Calculated properties

triclinic Ti2SiS5 (space group P1) by r2SCAN+rVV10 => largest atomic moment 0.78 μB, magnetisation 0.03 T, size of the spin polarisation at Fermi level 4 %
tetragonal BaAg2SiS4 (space group I-42m) by HSE06 => calculated band gap 2.02 eV [lab value: band gap = 2.32 eV (powder, diffuse reflectance)]
orthorhombic Co12Rh3Pt (space group Imm2) by revTPSS => largest atomic moment 1.85 μB, magnetisation 1.51 T, size of the spin polarisation at Fermi level 56 %, lead of parallel spins over the best other order 266 meV per magnetic atom
orthorhombic Co2FeGe (space group Cmcm) by r²SCAN => largest atomic moment 3.13 μB, magnetisation 1.49 T, size of the spin polarisation at Fermi level 60 %, lead of parallel spins over the best other order 72 meV per magnetic atom [lab value: Co2FeGe (full-Heusler, Fm-3m): saturation moment per atom = 1.385 μB]
orthorhombic Al2Si (space group Imma) by r²SCAN => magnetic moment 0.00 μB/atom
MnO (space group P-6m2) by r2SCAN+U => formation energy -1.61 eV/atom [lab value: MnO (Fm-3m): formation enthalpy = -385.2 kJ/mol, or -1.996 eV/atom (powder, tabulated thermochemical value)]
trigonal Hg4Po3Te (space group P3_121) by r2SCAN+rVV10 => formation energy -0.07 eV/atom
tetragonal ScVN2 (space group I4_1/amd) by PBEsol+DMFT at 600 K => magnetic ions' share of the states at the poorer edge of the gap by DMFT, taken as 0 if there is no gap or a wide band sets it 0.00 %
MgZr2CN2 (space group P-3m1) by HSE06 => calculated band gap 0.00 eV
monoclinic Cu2HfO3 (space group C2/m) by r²SCAN => formation energy -2.00 eV/atom
monoclinic Fe3O3(OH)3·H2O (space group P2_1), transition: Néel by HSE06 fit to orders => mean-field Néel temperature by the fit to orders in HSE06 652 K, Curie-Weiss temperature by the fit to orders in HSE06 -696 K, magnon bandwidth by the fit to orders in HSE06 76 meV, magnon speed by the fit to orders in HSE06 21.3 km/s
monoclinic Pd3Au8 (space group C2/m) by r²SCAN => calculated band gap 0.00 eV
Zn3MnVN4 (space group P2) by r²SCAN => formation energy -0.46 eV/atom
Pd3B2 (space group P21/c) by r²SCAN => magnetic moment 0.00 μB/atom
Nb4Fe7Sn (space group P-3m1), double counting: fixed, bands: r2scan, kelvin: 600 by r2SCAN+DMFT at 600 K with a fixed double counting, paramagnetic => paramagnet's gap by DMFT 0.0 eV, paramagnet's largest lasting local moment along one axis by DMFT 0.67 μB, largest instantaneous local moment along one axis by DMFT 1.90 μB
trigonal RhPd2 (space group P-3m1) by r²SCAN => formation energy 0.01 eV/atom
cubic CaSn3 (space group Pm-3m) by r²SCAN => volume 26.6 Å³/atom [lab value: volume = 26.49 Å³/atom (diffraction)]
Be15Al4O21 (space group P31m) by HSE06 => calculated band gap 7.43 eV
cubic Y2Re2O7 (space group Fd-3m) by r²SCAN => magnetic moment 0.00 μB/atom
cubic ZrMo2O5 (space group Pm-3n) by r²SCAN => largest atomic moment 0.45 μB, magnetisation 0.00 T, size of the spin polarisation at Fermi level 0.00 %, lead of parallel spins over the best other order -5 meV per magnetic atom
monoclinic Mn5NiSi6 (space group P2_1/m) by r²SCAN => largest atomic moment 2.65 μB, magnetisation 0.00 T, size of the spin polarisation at Fermi level 0.00 %, lead of parallel spins over the best other order -33 meV per magnetic atom
monoclinic TiIr2O5 (space group Cc) by HSEsol => calculated least direct gap 2.04 eV, calculated band gap with spin-orbit coupling 1.93 eV, density 10.07 g/cm³, energy above competing phases 142 meV/atom
Ga3SbAs2 (space group C2) by r2SCAN+rVV10 => formation energy -0.34 eV/atom
tetragonal Co2Be (space group I4/mcm), (310) facet by PBEsol => work function 4.77 eV